Formula	Space group	Functional	Result	observed
Mo$_{5}$Ta$_{4}$	No. 164	DFT (r2SCAN)	density 13.45 g/cm³; energy above competing phases -92 meV/atom; cohesive energy 6.86 eV/atom; states at Fermi level 0.50 per eV per atom	-
IrTeBr	No. 12	optB86b-vdW	density 8.80 g/cm³	-
MnVMgH$_{6}$	No. 216	DFT (r2SCAN)	volume 6.8 Å³ per atom	-
Cr2AsP3	Pm	r2SCAN+rVV10	largest atomic moment 2.25 μB; magnetisation 0.00 T; lead of parallel spins over the best other order -142 meV per magnetic atom	-
AlPO$_{4}$ tridymite	No. 186	r2SCAN+U	volume 17.5 Å³ per atom	AlPO4 (P3121): volume = 12.86 Å³/atom (diffraction)
TiLi$_{3}$CsS$_{4}$	No. 160	r2SCANh	net magnetic moment 0.00 μB per atom	-
SrBa$_{2}$I$_{6}$	No. 147	vdW-DF-cx	formation energy -1.82 eV per atom	-
Tl$_{3}$PS$_{4}$	No. 2	hybrid DFT (HSE06)	calculated band gap 2.69 eV	Tl3PS4 (Pnma): band gap = 2.2 eV (from P K emission and absorption edges, error 0.3 eV, X-ray emission and absorption)
Np$_{4}$Se$_{7}$S$_{3}$	No. 6	r2SCAN+rVV10	formation energy -1.48 eV per atom	-
PaNS	P4/nmm	DFT (r2SCAN)	calculated band gap 0.24 eV	-
CoF3	C2/m	r2SCAN+U	formation energy -2.10 eV per atom	CoF3 (R-3c): formation enthalpy = -193.8 kcal/mol (298 K)
Bi$_{2}$Sm	No. 63	DFT (r2SCAN)	formation energy -0.71 eV per atom	-